We ran SCAN on Pb$_8$S$_6$SeTe (R$\bar{3}$m, rhombohedral) (-1% uniaxial deformation along [0001]) and found that its electron band mass is 0.16 m0. When La3TaO7 (Cmmm) is calculated with vdW-DF-cx (remark: doubtful), the electron band mass is 0.85 m0. We ran GLLB-SC on Ba$_2$ZrTiO$_6$ (Amm2, orthorhombic) and found that its electron band mass is 2.90 m0. When TiSn4S8Se2 (P3m1) is calculated with DFT (r2SCAN) (remark: doubtful), the electron band mass is 0.54 m0. When CsInS$_3$ (P2$_1$/c, monoclinic) is calculated with DFT (PBEsol), the electron band mass is 0.59 m0. When Sc$_2$InBiO$_6$ (Cm, monoclinic) is calculated with DFT (LDA), the electron band mass is 1.27 m0. We ran AM05 on HfZrGe2O8 (C2/m) (+1.5% uniaxial strain along [010], other dimensions held) and found that its electron band mass is 0.31 m0. We ran DFT (PBEsol) on LaLuAl$_2$O$_6$ (I$\bar{4}$2m, tetragonal) and found that its electron band mass is 0.72 m0. When BAl$_2$N$_3$ (P6$_3$mc, hexagonal) is calculated with DFT (r2SCAN), the electron band mass is 0.49 m0. We ran DFT (PBEsol) on GaB$_3$P$_4$ (Cm, monoclinic) (remark: doubtful: the gap is so narrow that the bands may be inverted) and found that its electron band mass is 0.33 m0. When KYHf2O6 (P4/mmm) is calculated with DFT (PBEsol), the electron band mass is 0.50 m0. When YLuAl₂O₆ (P3̄m1) (+1.2% uniaxial strain along [0001]) is calculated with DFT (PBEsol), the electron band mass is 0.38 m0. When tetragonal strontium titanate is calculated with DFT (PBE), the electron band mass is 0.62 m0. Experimentally, SrTiO3 (I4/mcm) has an electron mass of 1.5 m_e (single crystal, quantum oscillations). We ran PBE+D3(BJ) on Al$_8$Te$_2$Se$_5$S (Pm, monoclinic) (+4.5% uniaxial deformation along [100]) and found that its electron band mass is 0.43 m0. When Y$_2$TiSiO$_7$ (Cm, monoclinic) is calculated with DFT (PBEsol), the electron band mass is 2.85 m0. We ran PW91 on lanthanum aluminate (I4/mcm, tetragonal) ([110]–[001] shear strain: +3%) and found that its electron band mass is 0.66 m0. When ScNbO4 (I-4m2) is calculated with DFT (r2SCAN) (remark: doubtful), the electron band mass is 0.51 m0. We ran DFT (PBE) on gamma-tellurium dioxide (P2$_1$2$_1$2$_1$, orthorhombic) and found that its electron band mass is 0.71 m0. When Li$_2$SeO$_3$ (Cc, monoclinic) is calculated with WC, the electron band mass is 1.11 m0. When Sc$_2$InN$_3$ (Immm, orthorhombic) (-1.2% uniaxial deformation along [100]) is calculated with AM05, the electron band mass is 0.40 m0. When K$_2$TaNbO$_6$ (Amm2, orthorhombic) is calculated with DFT (PBEsol), the electron band mass is 0.45 m0. When Ge3Si13 (Cm) is calculated with GFN1-xTB (tight binding) (remark: doubtful), the electron band mass is 0.33 m0. We ran WC on a nanosheet of PbBi$_2$Se$_4$ (uniaxial ΔL/L$_0$ = +3% along the in-plane direction orthogonal to a shortest lattice vector) and found that its electron band mass is 0.11 m0. When In4P3As (Cm) is calculated with DFT (PBEsol) (remark: doubtful: the gap is so narrow that the bands may be inverted), the electron band mass is 0.03 m0.